Simulation summary

CeVO4 (space group I41/amd)
functional: B3LYP
computed band-gap energy: 2.44 eV
experiment: band gap 1.8 eV (powder, diffuse reflectance)

Ba2SmInTe5 (space group Cmc21), on the r2SCAN+rVV10 structure
functional: an optimally tuned hybrid
remark: 4f levels left out
computed band-gap energy: 1.76 eV

CaTaO2N (space group Pmc21), on the r2SCAN structure
functional: QSGW with the vertex
computed band-gap energy: 3.30 eV
experiment: CaTaO2N (Pnma): optical gap 2.48 eV (powder, 298 K, approximate absorption onset, UV-Vis reflectance)

demicheleite-(I) (BiSI) (space group Pnma)
functional: HSEsol
computed band-gap energy: 2.45 eV
experiment: optical gap 1.56 eV (light polarised E parallel to c)

trigonal MnI2 (space group P-3m1, trigonal), cell and atomic positions from r²SCAN+U+rVV10
functional: B3LYP
remark: it relaxed far from the starting structure
computed band-gap energy: 3.32 eV
experiment: MnI2 (P-3m1): band gap 4.4 eV (film, 1 layer, scanning tunnelling microscopy and spectroscopy)

monoclinic NbF5 (space group C2/m, monoclinic)
functional: HSE06+D3
computed band-gap energy: 7.15 eV

alpha-Bi2O2(SeO3)
functional: B3LYP
computed band-gap energy: 4.58 eV

Cs2AgInCl6 double perovskite (space group Fm-3m)
functional: r2SCAN0
computed band-gap energy: 3.67 eV

aluminate sodalite Ca4Al6WO16 (space group I-43m, cubic)
functional: BEEF-vdW
computed band-gap energy: 4.05 eV

hexagonal InGaO3 (space group P6_3/mmc, hexagonal), at the r²SCAN equilibrium geometry
functional: r2SCANh
computed band-gap energy: 3.07 eV
experiment: InGaO3 (β-Ga2O3 type, C2/m): band gap 3.3 eV (approximate)

hexagonal Cs3As (space group P6_3cm, hexagonal), geometry from r2SCAN plus rVV10 nonlocal correlation
functional: CAM-B3LYP
computed band-gap energy: 2.85 eV

Tl6SeI4 (space group P4/mnc)
functional: PBE0
computed band-gap energy: 2.86 eV
experiment: band gap 1.86 eV (single crystal, indirect)

olivine-type BeAl2O4
functional: HSEsol
computed band-gap energy: 8.48 eV
experiment: band gap 9.0 eV (approximate value)

rock-salt RbBr
functional: rVV10
computed band-gap energy: 3.88 eV
experiment: band gap 7.2 eV

orthorhombic Ba5In4Te4S7 (space group Imm2, orthorhombic), geometry from r2SCAN plus rVV10 nonlocal correlation
functional: B3LYP
computed band-gap energy: 2.40 eV
experiment: band gap 2.13 eV (optical absorption edge)

trigonal CsNO3 (space group P3_1, trigonal)
functional: PBE+D3
computed band-gap energy: 3.39 eV

orthorhombic SrPbO3, at the r²SCAN equilibrium geometry
functional: G0W0 from r2SCAN
computed band-gap energy: 1.57 eV
experiment: band gap 1.76 eV (optical)

triclinic KAg2SbS3 (space group P-1, triclinic), at the r²SCAN equilibrium geometry
functional: PBE0
computed band-gap energy: 3.28 eV

Cu3Mg(OH)6Cl2 (space group P-3m1)
functional: r2SCAN+D3
computed band-gap energy: 1.31 eV

tetragonal PbWO4, at the r²SCAN equilibrium geometry
functional: PBEsol with ACBN0's U's
computed band-gap energy: 3.56 eV
experiment: band gap 4.7 eV (thermoluminescence and photocurrent)

triclinic Hg7InS6Cl5 (space group P-1, triclinic)
functional: PBE
computed band-gap energy: 1.51 eV
experiment: Hg7InS6Cl5 (triclinic): band gap 2.54 eV

orthorhombic ZnGeN2, at the r²SCAN equilibrium geometry
functional: G0W0 from PBE
computed band-gap energy: 3.25 eV
experiment: band gap 3.3 eV (orthorhombic)

monoclinic SrAl2O4, at the r²SCAN equilibrium geometry
functional: QSGW with the vertex
computed band-gap energy: 8.66 eV
experiment: optical gap 6.5 eV (onset of fundamental absorption in VUV spectra)

monoclinic CoP2 (space group P2_1/c, monoclinic), at the r²SCAN equilibrium geometry
functional: LC-ωPBE
computed band-gap energy: 4.86 eV
experiment: band gap 0.34 eV (powder, temperature dependence of resistivity)